DFT (r2SCAN) predicts that a sheet of Hf2ZrS2Se4 (+1.5% in-plane uniaxial strain perpendicular to the shortest lattice vector) has a length of lattice vector a of 6.464 Å, a b lattice parameter of 11.40 Å, a mean nearest-neighbor separation of 2.608 Å, a thickness between the outermost atoms of 3.134 Å, a shortest S–neighbor distance in the first coordination shell of 2.542 Å and a longest S bond length in the first coordination shell of 2.579 Å. PBE+D3(BJ) predicts that SnPtS4 in P-3m1 has a length of lattice vector a of 3.614 Å, a c-axis length of 10.66 Å, a theoretical density of 6.089 g/cc and a mean nearest-neighbor separation of 2.485 Å. When TiPtGe (F-43m) is measured, a = 5.935 Å (powder, diffraction). DFT (PBE) gives half-Heusler TiPtGe a length of lattice vector a of 5.988 Å, a theoretical density of 9.763 g/cc and a mean nearest-neighbor separation of 2.593 Å. PBE+D3(BJ) gives ordered HfS1.5Se0.5 in P3m1 (at a pressure of 4 GPa) a length of lattice vector a of 3.570 Å, a c-axis length of 11.12 Å, a theoretical density of 7.199 g/cc, a mean nearest-neighbor separation of 2.539 Å, a shortest S–neighbor distance in the first coordination shell of 2.511 Å and a longest S bond length in the first coordination shell of 2.526 Å. PBE+U gives CuCoF5 in Pnma a length of lattice vector a of 6.201 Å, a b lattice parameter of 7.541 Å and a c-axis length of 7.892 Å. DFT (PBEsol) predicts that ordered Sc0.5Al0.5N in P4/mmm (ε_biax = -1.6% in the (110) plane) has a length of lattice vector a of 3.028 Å, a c-axis length of 4.246 Å, a theoretical density of 4.265 g/cc, a mean nearest-neighbor separation of 2.113 Å, a shortest Sc–neighbor distance in the first coordination shell of 2.113 Å and a longest Sc bond length in the first coordination shell of 2.169 Å. DFT (PBEsol) predicts that In2Al3As5 in R3m (-1.5% biaxial strain in the (0001) plane) has a length of lattice vector a of 4.069 Å, a c-axis length of 51.08 Å, a theoretical density of 4.662 g/cc, a mean nearest-neighbor separation of 2.479 Å, a shortest As–neighbor distance in the first coordination shell of 2.443 Å and a longest As bond length in the first coordination shell of 2.628 Å. DFT (PBE) gives FePtNi2 in Pmm2 a length of lattice vector a of 3.658 Å, a b lattice parameter of 3.713 Å, a c-axis length of 7.353 Å, a theoretical density of 12.25 g/cc, a mean nearest-neighbor separation of 2.541 Å and a shortest Fe–neighbor distance in the first coordination shell of 2.489 Å. DFT (r2SCAN) gives HfTi2Mo3N6 in P3m1 a length of lattice vector a of 2.910 Å, a c-axis length of 16.72 Å, a theoretical density of 8.753 g/cc, a mean nearest-neighbor separation of 2.164 Å, a shortest Ti–neighbor distance in the first coordination shell of 2.111 Å and a longest Ti bond length in the first coordination shell of 2.142 Å. DFT (PBEsol) gives ordered CoGe0.25Si0.75 in R3 a length of lattice vector a of 6.256 Å, a c-axis length of 7.712 Å, a theoretical density of 7.483 g/cc, a mean nearest-neighbor separation of 2.313 Å, a shortest Si–neighbor distance in the first coordination shell of 2.302 Å and a longest Si bond length in the first coordination shell of 2.766 Å. DFT (PBE) gives SrSnN2 in P4/nmm a length of lattice vector a of 4.017 Å, a c-axis length of 8.491 Å, a theoretical density of 5.679 g/cc and a mean nearest-neighbor separation of 2.192 Å. DFT (PBE) gives GeSi2 in P-3m1 a length of lattice vector a of 3.937 Å, a c-axis length of 9.633 Å, a theoretical density of 3.308 g/cc and a mean nearest-neighbor separation of 2.384 Å. In the lab, unstrained Ti3AlC2 (312 MAX phase, P63/mmc) shows a = 3.075, c = 18.578 Å. In the lab, unstrained Ti3AlC2 (hexagonal, P63/mmc) shows a density of 4.25 g/cm³. DFT (PBEsol) predicts that Ti3AlC2 in P63/mmc (ε_biax = -0.5% in the (0001) plane) has a length of lattice vector a of 3.036 Å, a c-axis length of 18.55 Å, a theoretical density of 4.364 g/cc, a mean nearest-neighbor separation of 2.212 Å, a shortest C–neighbor distance in the first coordination shell of 2.055 Å and a longest C bond length in the first coordination shell of 2.172 Å. DFT (PBE) gives Cd4PTe2Br in Pmm2 (+0.8% uniaxial strain along [100]) a length of lattice vector a of 4.594 Å, a b lattice parameter of 9.355 Å, a c-axis length of 6.354 Å, a theoretical density of 4.960 g/cc, a mean nearest-neighbor separation of 2.659 Å and a shortest Te–neighbor distance in the first coordination shell of 2.778 Å. DFT (PBE) predicts that ordered W0.5Mo0.5Ru3 in P-6m2 (+1% [0001] uniaxial strain) has a length of lattice vector a of 5.486 Å, a c-axis length of 4.405 Å, a theoretical density of 12.82 g/cc, a mean nearest-neighbor separation of 2.712 Å, a shortest Mo–neighbor distance in the first coordination shell of 2.712 Å and a longest Mo bond length in the first coordination shell of 2.743 Å. DFT (r2SCAN) gives CoPt2NiSi4 in Pm (at a pressure of 3 GPa) a length of lattice vector a of 5.256 Å, a b lattice parameter of 3.436 Å, a c-axis length of 5.837 Å, a theoretical density of 9.768 g/cc, a mean nearest-neighbor separation of 2.309 Å and a shortest Ni–neighbor distance in the first coordination shell of 2.250 Å. DFT (r2SCAN) gives In2Al3P2As3 in R3m (at 8 GPa) a length of lattice vector a of 3.951 Å, a c-axis length of 48.64 Å, a theoretical density of 4.525 g/cc, a mean nearest-neighbor separation of 2.391 Å, a shortest As–neighbor distance in the first coordination shell of 2.367 Å and a longest As bond length in the first coordination shell of 2.557 Å. Experiment gives CrP (Pnma) a = 5.366, b = 3.13, c = 5.94 Å (diffraction, on the paper's own axes). Experiment gives unstrained CrP (Pnma) a density of 5.49 g/cm³ (X-ray). DFT (PBEsol) gives MnP-type CrP in Pnma (ε_biax = +1.5% in the (001) plane) a length of lattice vector a of 5.359 Å, a b lattice parameter of 3.062 Å, a c-axis length of 5.833 Å, a theoretical density of 5.756 g/cc, a mean nearest-neighbor separation of 2.296 Å and a shortest P–neighbor distance in the first coordination shell of 2.296 Å. DFT (PBEsol) gives ordered Sn0.125Ge0.875 in P3m1 (ε_biax = +3% in the (0001) plane) a length of lattice vector a of 4.209 Å, a c-axis length of 13.25 Å, a theoretical density of 5.121 g/cc, a mean nearest-neighbor separation of 2.496 Å, a shortest Ge–neighbor distance in the first coordination shell of 2.449 Å and a longest Ge bond length in the first coordination shell of 2.665 Å. DFT (PBEsol) predicts that FeAsCl in Pmn21 has a length of lattice vector a of 3.390 Å, a b lattice parameter of 5.722 Å, a c-axis length of 4.855 Å, a theoretical density of 5.862 g/cc, a mean nearest-neighbor separation of 2.250 Å and a shortest Cl–neighbor distance in the first coordination shell of 2.275 Å. When TiSi (yeite, FeB type, Pnma) is measured, the density is 4.24 g/cm³ (single crystal, calculated from EBSD cell and empirical formula). DFT (PBEsol) predicts that TiSi in Cmmm has a length of lattice vector a of 3.615 Å, a b lattice parameter of 4.126 Å, a c-axis length of 3.785 Å, a theoretical density of 4.468 g/cc, a mean nearest-neighbor separation of 2.617 Å and a shortest Si–neighbor distance in the first coordination shell of 2.617 Å. DFT (PBE) gives L12 NiPt3 in Pm-3m a length of lattice vector a of 3.876 Å, a theoretical density of 18.36 g/cc and a mean nearest-neighbor separation of 2.741 Å. DFT (r2SCAN) gives Sr2HfRuO6 in C2/m (ε_biax = +4.5% in the (001) plane) a length of lattice vector a of 10.24 Å, a b lattice parameter of 5.908 Å, a c-axis length of 5.616 Å, a theoretical density of 6.786 g/cc, a mean nearest-neighbor separation of 2.139 Å and a shortest Sr–neighbor distance in the first coordination shell of 2.591 Å. In the lab, unstrained ScFeGe (hexagonal Fe2P-type, P-62m) shows a = 6.532 Å (2 K, neutron powder diffraction). DFT (PBE) predicts that ScFeGe in P-62m (+0.8% [0001] uniaxial strain) has a length of lattice vector a of 6.466 Å, a c-axis length of 3.997 Å, a theoretical density of 5.970 g/cc, a mean nearest-neighbor separation of 2.586 Å, a shortest Fe–neighbor distance in the first coordination shell of 2.477 Å and a longest Fe bond length in the first coordination shell of 2.572 Å.